Simulation summary

formula & space group & system & method & remark & result & experimental value \\
\hline
rhombohedral BaBiO$_3$ & R$\bar{3}$, no. 148 & +2.25% isotropic strain within the (11$\bar{2}$0) plane & r²SCAN & - & mean in-plane stress, positive in tension 3.356 GPa & - \\
MgCd$_3$S$_2$Se$_2$ & R3m, no. 160 & - & HSE06 & - & theoretical band gap 1.90 eV & - \\
CdZn$_3$SeTe$_3$ & Amm2, no. 38 & - & r²SCAN & - & mean electron mass 0.11 m_e & - \\
Li$_2$CdSnTe$_2$Se$_2$ & Fmm2, no. 42 & - & mBJ & - & theoretical band gap 1.35 eV & - \\
Cd$_3$Mg$_2$STe$_4$ & R3m, no. 160 & - & PET-OMAD-S+D3(BJ) (machine-learned potential) & without LO-TO splitting & top optical phonon 366 cm-1 & - \\
Ni$_5$Al & Cmmm, no. 65 & - & MACE-MPA-0 (machine-learned potential) & - & lowest optical phonon at the zone centre (negative if imaginary) 166.5 cm⁻¹ & - \\
Ti$_3$Pb & Cmcm, no. 63 & - & HSE06 & - & density of states within about 0.2 eV of the Fermi level 0.641 states/eV per atom & - \\
CsZnBiBr$_6$ & P312, no. 149 & - & SOGGA & - & lowest optical phonon at the zone centre (negative if imaginary) 23.11 cm⁻¹; mean electronic relative permittivity 3.630; long-wavelength refractive index (mean over directions) 1.905; birefringence (extraordinary less ordinary index) -0.271 & - \\
InAsO$_4$ & I4$_1$/a, no. 88 & - & MACE-MPA-0 (machine-learned potential) & - & bulk modulus 142 GPa & - \\
Ta$_4$Nb$_4$NiPd$_3$ & I4mm, no. 107 & at 6 GPa & rMS-RPBEl & - & theoretical band gap 0.00 eV & - \\
α-VIr & Cmmm & -2.4% uniaxial strain along [010] & HSE06 & without LO-TO splitting & top optical phonon 395 cm-1 & - \\
Cd2Zn3Se5 & R3m & - & r²SCAN & doubtful & static permittivity 9.8 & - \\
NaHSe & C2, no. 5 & - & GGA-PBEsol & - & volume 24.7 Å³/atom & - \\
Li$_2$GeF$_6$ & P$\bar{3}$1m, no. 162 & - & r²SCAN & - & volume 9.6 Å³/atom & Li2GeF6 (P321): volume 10.48 Å³/atom (diffraction) \\
LuTiSi & P4/nmm, no. 129 & fixed LuTiGe cell & GGA-PBEsol & - & resistivity times mean free path, ρλ (along c) 38.91 10⁻¹⁶ Ω m² & - \\
CdZn$_5$S$_4$Se$_2$ & P3m1, no. 156 & - & GGA-PBEsol & - & mean electron mass 0.13 m_e & - \\
V$_3$Ta$_2$MoC$_6$ & P4mm, no. 99 & - & HSE12 & - & volume 9.8 Å³/atom & - \\
Sr$_3$PCl$_3$ & Pm$\bar{3}$m, no. 221 & - & r²SCAN & - & elastic constant C44 17.16 GPa; Poisson's ratio (Hill average) 0.232; longitudinal speed of sound in a polycrystal 4.777 km/s; transverse speed of sound in a polycrystal 2.822 km/s; elastic Debye temperature 295.4 K & - \\
ZrNbTa$_2$Ge$_2$ & P4mm, no. 99 & - & HSE06 & - & energy of formation -0.59 eV/atom & - \\
monoclinic wolframite-type CuWO$_4$ & - & (010) plane strained biaxially by +3%, remaining dimensions unchanged & GGA-PBEsol & not the ground state; without LO-TO splitting & top optical phonon 860 cm-1 & unstrained CuWO4 (P-1): highest zone-centre phonon 906 cm⁻¹ (single crystal, Raman scattering) \\
Sr$_4$MgAg & P4/mmm, no. 123 & - & r²SCAN & - & density 3.303 g/cm³; mean distance to the nearest neighbour 3.513 Å; lattice constant a 4.041 Å; lattice constant c 14.86 Å; mean distance from the Sr site to its first shell of neighbours 3.861 Å & - \\
Ni$_3$In$_2$Sn & P6/mmm, no. 191 & - & HSE06 & without LO-TO splitting & top optical phonon 255 cm-1 & - \\
MgCdZn$_2$O$_4$ & I$\bar{4}$m2, no. 119 & +2% isotropic strain within the (001) plane & LDA & - & energy relative to the unstrained cell 7.213 meV/atom; mean in-plane stress, positive in tension 5.372 GPa & - \\
Ta2Ge3 & I4/mmm & - & PET-OMat-S (machine-learned potential) & - & energy of formation -0.08 eV/atom & - \\